{"formula": "Cs2KMoBr6", "sg": "Fm-3m", "xc": "HSE06", "V/N [Å3/atom]": 38.0}
{"formula": "In2O3", "sg": "C2/m", "case": "uniaxial [100] strain of +3%, laterally clamped", "xc": "PET-OMAD-S (machine-learned potential)", "strain energy [meV atom⁻¹]": 6.405, "uniaxial tensile stress (negative in compression) [GPa]": 5.350}
{"formula": "LaCoAgSi2", "sg": "F222", "xc": "SevenNet-0 (machine-learned potential)", "Γ-point frequency of the computational cell's topmost phonon branch [1/cm]": 355.9, "mixing enthalpy with respect to I4/mmm LaAg2Si2 and I4/mmm LaCo2Si2 [meV atom⁻¹]": 158.3}
{"formula": "Ba2HfSe4", "sg": "I4/mmm", "case": "+1.5% (001) biaxial strain", "xc": "r2SCAN", "remark": "without LO-TO splitting", "highest Γ-point phonon frequency [1/cm]": 210}
{"formula": "AuGeTe4", "sg": "C2/m", "xc": "LDA", "near-Fermi-level density of states (DOS, window half-width ≈ 0.2 eV) [states/eV per atom]": 0.536}
{"formula": "Hf6CdAg5", "sg": "Cmm2", "xc": "r2SCAN+rVV10", "formation energy per atom [eV atom⁻¹]": -0.11}
{"formula": "fct FePt", "xc": "AM05", "net magnetization [μ_B/atom]": 1.60, "experiment": "net moment = 1.7 μB/atom"}
{"formula": "CdHgZn2S4", "sg": "I-42m", "case": "lattice fixed to that of MgHgZn2S4", "xc": "r2SCAN", "remark": "without LO-TO splitting", "highest Γ-point phonon frequency [1/cm]": 326}
{"formula": "MoZr3STe7", "sg": "P3m1", "xc": "r2SCAN+rVV10", "remark": "without LO-TO splitting", "highest Γ-point phonon frequency [1/cm]": 290}
{"formula": "PdCu4Sn", "sg": "F-43m", "xc": "PBEsol", "lowest ω_opt(Γ) (< 0 if imaginary) [1/cm]": 61.55}
{"formula": "fluorite-type AuIn2", "xc": "LDA", "lowest ω_opt(Γ) (< 0 if imaginary) [1/cm]": 124.6}
{"formula": "C2HgN2S2", "sg": "C2/m", "case": "under 1.5 GPa", "xc": "HSE06+D3", "V/N [Å3/atom]": 18.7, "experiment": "C2HgN2S2 (C2/m) at ambient pressure: volume = 20.12 Å³/atom (diffraction)"}
{"formula": "Hg2Mg2Se3Te", "sg": "P-4m2", "case": "(100) in-plane biaxial strain of +1.6%, no out-of-plane cell relaxation", "xc": "PBEsol", "remark": "doubtful: the gap is so narrow that the bands may be crossed or inverted", "calculated minimum direct band gap [eV]": 0.092}
{"formula": "BaSi2", "sg": "P4_332", "xc": "MACE-MPA-0 (machine-learned potential)", "remark": "without LO-TO splitting", "highest Γ-point phonon frequency [1/cm]": 300, "experiment": "BaSi2 (orthorhombic, Pnma): highest zone-centre phonon = 486 cm⁻¹ (film, Raman microscopy)"}
{"formula": "SrAg2GaAl", "sg": "Imm2", "xc": "r2SCAN", "formation energy per atom [eV atom⁻¹]": -0.30}
{"formula": "Ti4TaV3Mn2", "sg": "Amm2", "xc": "HSE06", "remark": "doubtful: the cell and its end members may not have kept one structure", "mixing enthalpy with respect to I4/mmm Ti2V2Mn and I4/mmm Ti2Ta2Mn [meV atom⁻¹]": 56.36}
{"formula": "HfPd6Zn", "sg": "P4/mmm", "xc": "LDA", "near-Fermi-level density of states (DOS, window half-width ≈ 0.2 eV) [states/eV per atom]": 0.776}
{"formula": "Hf2SSe3", "sg": "P-1", "case": "lattice fixed to that of Ti2SSe3", "xc": "r2SCAN", "near-Fermi-level density of states (DOS, window half-width ≈ 0.4 eV) [states/eV per atom]": 0.101}
{"formula": "La2Ir2Ni", "sg": "Immm", "xc": "PBEsol", "formation energy per atom [eV atom⁻¹]": -0.53}
{"formula": "GeTe2", "sg": "P21/c", "xc": "r2SCAN+D3(BJ)", "V/N [Å3/atom]": 33.4}
{"formula": "ZrSi3C4", "sg": "Amm2", "xc": "PET-OMAD-S (machine-learned potential)", "remark": "without LO-TO splitting", "highest Γ-point phonon frequency [1/cm]": 821}
{"formula": "BaTiTa2O8", "sg": "P-3m1", "xc": "r2SCAN+rVV10", "formation energy per atom [eV atom⁻¹]": -3.14}
{"formula": "SrSc2O4", "sg": "P2_1/m", "xc": "SevenNet-0 (machine-learned potential)", "bulk modulus [GPa]": 116}
{"formula": "Zr6CN5", "sg": "P-31m", "xc": "PBEsol", "second-order elastic constant C33 [GPa]": 550.9, "second-order elastic constant C44 [GPa]": 120.9, "Voigt-Reuss-Hill Poisson ratio ν_VRH": 0.250, "v_L (polycrystal) [km/s]": 7.979, "polycrystalline transverse sound velocity [km/s]": 4.608, "elastic Debye temperature θ_D [K]": 666.3}
{"formula": "A15 Mo3Si", "case": "lattice fixed to that of Ti3Si", "xc": "optB86b-vdW", "near-Fermi-level density of states (DOS, window half-width ≈ 0.2 eV) [states/eV per atom]": 0.532}
{"formula": "Hg7Sn", "sg": "Fm-3m", "xc": "MACE-MPA-0 (machine-learned potential)", "second-order elastic constant C11 [GPa]": 22.69, "second-order elastic constant C12 [GPa]": 22.45, "second-order elastic constant C44 [GPa]": 3.15}
{"formula": "Na3AuO", "sg": "Pm-3m", "case": "+2% (001) biaxial strain", "xc": "HSE06", "calculated minimum direct band gap [eV]": 1.762}
{"formula": "K2Zn2STe2", "sg": "C2/m", "xc": "PET-OMAD-S (machine-learned potential)", "elastic Debye temperature θ_D [K]": 187.8}
{"formula": "Cs2Au2Zn2TeSe3", "sg": "Cm", "xc": "BEEF-vdW", "formation energy per atom [eV atom⁻¹]": -0.75}
{"formula": "Co4PtNi", "sg": "P6/mmm", "xc": "PBEsol", "remark": "without LO-TO splitting", "highest Γ-point phonon frequency [1/cm]": 295}
{"formula": "Rb2InBiBrCl5", "sg": "P1", "xc": "HSE06", "Γ-point frequency of the computational cell's topmost phonon branch [1/cm]": 235.4, "mixing enthalpy with respect to R3 Rb2InBiCl6 and R3 Rb2InBiBr6 [meV atom⁻¹]": -0.395}
{"formula": "Ca2WO5", "sg": "C2/c", "xc": "HSE06", "V/N [Å3/atom]": 13.2}